Simulation summary

## Zr$_4$PdNi (space group I422, No. 97)
PET-OMat-S (machine-learned potential) results
stiffness matrix element C11: 149.0 GPa
stiffness matrix element C12: 115.4 GPa
stiffness matrix element C13: 84.89 GPa
stiffness matrix element C33: 162.5 GPa
stiffness matrix element C44: 29.09 GPa

## Mg$_2$Y$_3$Tl (space group P-3m1, No. 164)
r2SCAN+rVV10 results
electronic density of states near the Fermi level (within about 0.2 eV): 0.781 states/eV per atom

## FeInF$_6$ (space group R-3m, No. 166)
GGA-PBEsol results
remark: not the ground state; without LO-TO splitting
highest phonon wavenumber at q = 0 (without LO–TO splitting): 529 cm^-1

## PbSnSeTe (space group Pmm2, No. 25), biaxially strained by -1.2% in the (001) plane
r2SCAN meta-GGA results
theoretical bandgap energy: 0.00 eV

## LiCa2AgCl6 (space group R3)
rSCAN results
remark: doubtful
hole effective mass (harmonic mean over directions): 3.675 mₑ

## Mg$_5$CuIn (space group P4/mmm, No. 123)
GGA-PBEsol results
electronic density of states near the Fermi level (within about 0.2 eV): 0.323 states/eV per atom

## L12 Pt3Ga (space group Pm-3m), +2.25% shear strain between [110] and [001]
r2SCAN meta-GGA results
average nearest-neighbour interatomic distance: 2.743 Å
shortest Ga nearest-neighbour distance: 2.743 Å
longest Ga bond length in the first coordination shell: 2.787 Å

## Ti3TaCoAl5 (space group P4mm)
EAM (force field) results
remark: doubtful: it relaxed to a cell whose proportions differ from the given one's by over 8%
mean atomic volume: 16.7 Å^3/atom

## TaCoAl$_5$ (space group P4/mmm, No. 123)
r2SCAN meta-GGA results
density: 5.882 g/cm^3
average nearest-neighbour interatomic distance: 2.515 Å
lattice constant a: 4.037 Å
c-axis lattice parameter: 6.492 Å
mean bond length between the Ta site and its 12 nearest neighbours: 2.823 Å

## Cs$_2$CuNiCl$_6$ (space group P-3m1, No. 164), lattice parameters set to Rb$_2$CuNiCl$_6$ values
r2SCAN+rVV10 results
electronic density of states near the Fermi level (within about 0.2 eV): 0.488 states/eV per atom
spin polarisation in the vicinity of the Fermi level: -99.99 %
max. atomic spin moment m$_s$: 1.574 μB

## C$_2$H$_2$N$_6$O$_4$ (space group P2$_1$/c, No. 14), under 4.5 GPa pressure
r2SCAN+D3(BJ) results
lowest zone-center optical phonon frequency (negative if imaginary): 48.70 cm^-1

## Sn2SO5 (space group P-421c)
DFT-LDA results
theoretical bandgap energy: 3.44 eV

## Ag$_8$Al$_3$Ga$_3$ (space group Pm, No. 6), Pm atomic arrangement with 29% mixed pairs
HSE12s results
remark: doubtful: it includes the strain energy of another functional's geometry
energy per atom referenced to the Pm-ordered phase with 67% unlike pairs: -2.915 meV per atom

## Mg$_6$TiO$_8$ (space group Fm-3m, No. 225), uniaxially strained by -1% along [001]
GGA-PBEsol results
hole effective mass (harmonic mean over directions): 1.964 mₑ
E$_{strain}$: 0.660 meV per atom
σ (uniaxial, tension positive): -2.141 GPa

## ZnPbTi$_4$N$_2$ (space group P-6m2, No. 187), biaxially strained by +0.8% in the (0001) plane
r2SCAN meta-GGA results
ε$_{zz}$ (z normal to the (0001) plane): -0.599 %

## AuAlF5 (space group P4/n)
rVV10 results
mean atomic volume: 14.6 Å^3/atom

## Li$_2$CdSiS$_2$Te$_2$ (space group C2, No. 5)
WC results
CBM effective mass: 0.20 mₑ

## AgAu$_5$In$_4$Sb$_4$ (space group P-1, No. 2), biaxially strained by +1.5% in the (100) plane
vdW-DF results
electronic density of states near the Fermi level (within about 0.4 eV): 0.385 states/eV per atom

## CaFe2Si2 (space group I4/mmm), -1% uniaxial strain along [001]
GGA-PBEsol results
average lateral strain: 0.385 %

## Co$_2$Cu$_3$Ni$_3$ (space group Pm, No. 6)
GGA-PBEsol results
theoretical bandgap energy: 0.00 eV

## MnRhCoAl (space group F-43m, No. 216)
PBEsol+DMFT results
highest long-lived on-site d-electron moment in the paramagnetic (PM) phase: 3.602 μB
largest instantaneous d-shell magnetic moment: 3.761 μB

## Cd2ZnSSe2 (space group Cmc21), -1.2% uniaxial strain along [100]
GGA-PBEsol results
mean atomic volume: 24.8 Å^3/atom

## SiSeS (space group Pccm, No. 49)
HSE06+D3 results
theoretical bandgap energy: 3.10 eV

## In$_3$TiSn$_2$N$_2$ (space group P3m1, No. 156)
r2SCAN+SOC results
mean atomic volume: 19.7 Å^3/atom

## lead metastannate (space group R3c, No. 161)
PET-OMat-S (machine-learned potential) results
mean atomic volume: 14.2 Å^3/atom
experimental value: PbSnO3 (Fd-3m): volume = 15.39 Å³/atom (diffraction)

## Hf$_3$Co$_3$Cu$_4$ (space group P3m1, No. 156)
optPBE-vdW results
remark: doubtful: it includes the strain energy of another functional's geometry
formation enthalpy: 0.31 eV atom⁻¹

## SrOsF$_6$ (space group R-3, No. 148)
HSE06 hybrid DFT results
total magnetic moment per atom: 0.25 Bohr magnetons per atom

## Mg$_4$Ta$_2$O$_9$ (space group P3c1, No. 158)
MACE-MPA-0 (machine-learned potential) results
remark: without LO-TO splitting
highest phonon wavenumber at q = 0 (without LO–TO splitting): 797 cm^-1
experimental value: Mg4Ta2O9 (P-3c1): highest zone-centre phonon = 823 cm⁻¹ (powder, 84 K, Raman scattering)

## ZnSbP (space group P3m1)
TM results
mean atomic volume: 19.1 Å^3/atom

## BaNi$_2$Si (space group R3m, No. 160)
vdW-DF2 results
electronic density of states near the Fermi level (within about 0.2 eV): 0.867 states/eV per atom

## Sn$_2$GeO$_3$ (space group C2/c, No. 15)
r2SCAN meta-GGA results
mean bond length between the O site and its 6 nearest neighbours: 2.418 Å

## La2Au3Al4Ge (space group P-4m2)
HSE12+SOC results
theoretical bandgap energy: 0.00 eV